DFT results

According to PBEsol, HfGe2TiO8 (space group No. 12) (-2% (010) biaxial strain) has an atomic volume of 10.2 Å³ per atom. At the MS2 level, MgZnSe2 (space group P3m1) shows an electron band mass of 0.16 m₀. According to PBE, Fe2CoNiB4 (space group No. 6) (+2% (001) biaxial strain) has an a of 4.052 Å, a cell parameter along the b axis of 3.044 Å, a c lattice constant of 5.188 Å, a calculated density of 7.074 g/cm³, a mean distance to the closest neighbouring atom of 1.968 Å and a minimum first-shell coordination distance d_min of Fe of 2.088 Å. At the PET-MAD-S 1.6 (machine-learned potential) level, CuGaSTe (space group Pmm2) shows an energy difference ΔE with respect to the I212121 ordered configuration of 8.329 meV atom⁻¹. According to PBEsol, alpha-Ga2O3 (space group R-3c) (+1.5% uniaxial strain along [1-100]) has a strain energy of 1.785 meV atom⁻¹ and an applied uniaxial stress (σ > 0 for tension) of 4.030 GPa. At the HSE06@PBE level, Rb2PtH6 (space group Fm-3m) (on the lattice of Cs2PtH6) shows a calculated band gap of 5.09 eV. According to PBEsol, TaNbNi2Al4 (space group No. 8) (+1.5% (001) biaxial strain) has a longest Ni bond length in the first coordination shell of 2.914 Å and a strain component in the direction normal to (001) of -2.027 %. At the PBEsol level, NaSb (space group P4/mmm) (+2% biaxial strain in the (001) plane) shows a strain component in the direction normal to (001) of -0.719 %. According to r²SCAN, ordered In0.75Al0.25N (space group No. 12) has a calculated density of 7.626 g/cm³, a mean distance to the closest neighbouring atom of 2.156 Å, an a of 10.04 Å, a cell parameter along the b axis of 4.565 Å, a c lattice constant of 9.058 Å and a conventional unit cell angle β of 116.2 deg. According to HSE06, Ca2VN3 (space group C2/c) (+2.25% biaxial strain in the (001) plane) has a calculated lowest direct bandgap of 2.844 eV. At the GFN1-xTB (tight binding) level, PbGeSi4N8 (space group No. 160) shows an electron band mass of 0.52 m₀. At the GFN1-xTB (tight binding) level, a 2D slab of ordered PtS0.5Se1.5 shows a calculated lowest direct bandgap of 1.272 eV. According to PBE, Pb2Sn2SeTe3 (space group P4/mmm) has an atomic volume of 33.0 Å³ per atom. According to PBE+D3, MgHgZn3Te5 (space group No. 160) has a harmonic mean of the directional hole effective masses of 0.197 m₀. According to PBEsol, diamond (carbon) (ε = -1.5% along [110], all other strain components zero) has a strain energy of 4.936 meV atom⁻¹ and an applied uniaxial stress (σ > 0 for tension) of -18.55 GPa. According to PBE+D3(BJ), NaGaSeTe (space group No. 186) has an atomic volume of 27.3 Å³ per atom. According to LDA, ordered W0.5Mo0.5O3 (space group No. 99) (-1% (001) biaxial strain) has a strain energy of 3.883 meV atom⁻¹ and an average in-plane stress (tensile positive) of -4.501 GPa. At the PBE level, a 2D slab of As2Se3 (arsenic(III) selenide) shows a ΔHf of -0.11 eV per atom. According to PET-OMat-S (machine-learned potential), MnFeNi6 (space group No. 123) has an atomic volume of 11.2 Å³ per atom. According to PBE, PbMnTe2 (space group No. 12) has a maximum local spin moment of 4.188 Bohr magnetons. In the lab, SrTiO3 (Pm-3m) shows a volume of 11.85 Å³/atom (diffraction). At the MACE-MPA-0 (machine-learned potential) level, SrTiO3 (space group P4mm) shows an atomic volume of 12.3 Å³ per atom. At the non-SCC DFTB (tight binding) level, high tridymite (silicon dioxide) (+0.75% shear, axes [0001] and [1-100]) shows a strain energy of 0.135 meV atom⁻¹ and a τ of 0.356 GPa. Experimentally, InS (Pnnm) has a volume of 23.29 Å³/atom (diffraction). At the PBE+D3(BJ) level, InS (indium(II) sulfide) (space group No. 12) shows an atomic volume of 22.9 Å³ per atom. At the GFN1-xTB (tight binding) level, InGa5Sc2N8 (space group No. 111) (+2% uniaxial strain parallel to [001]) shows a strain energy of 1.327 meV atom⁻¹ and an applied uniaxial stress (σ > 0 for tension) of 1.809 GPa.